DFT results

We ran PBEsol on rhombohedral Al4NiCoRu2 [R-3m] and found that its lattice constant a is 4.117 Å and its lattice constant c is 20.15 Å.
We ran PBEsol+D3(BJ) on chalcopyrite MgSiP2 [I-42d] and found that its volume is 20.2 Å³ per atom. Experimentally, it has a volume of 20.65 Å³/atom (diffraction).
We ran HSE06@PBE on a 2D sheet of rhombohedral tungsten disulfide (2-layer) and found that its calculated band gap is 1.89 eV. As measured, WS2 (R3m) has an optical gap of 2.0 eV (nanostructure, 1 layer, 295 K, photoluminescence).
When a (11-20) slab of AlB2-type hafnium diboride (6.3 Å thick) is calculated with PET-OMAD-S (machine-learned potential), the surface energy is 3.46 J/m².
We ran r2SCAN on hexagonal AlTi6SiC4 [P-6m2] and found that its lattice constant a is 3.070 Å and its lattice constant c is 18.14 Å.
When monoclinic In2Bi2As3Br3 [Cm] is calculated with r2SCAN+D4 (remark: doubtful: the gap is so narrow that the bands may be inverted), the hole mass (harmonic mean over directions) is 0.461 m_e.
We ran PBE on the (11-20) surface of Ga2Al3As3Sb2 [R3m] (6.2 Å film) and found that its ionization potential is 5.00 eV.
When a (101) slab of ThCr2Si2-type Rh2BaAs2 (11.5 Å thick) is calculated with PBEsol, the surface energy is 0.96 J/m².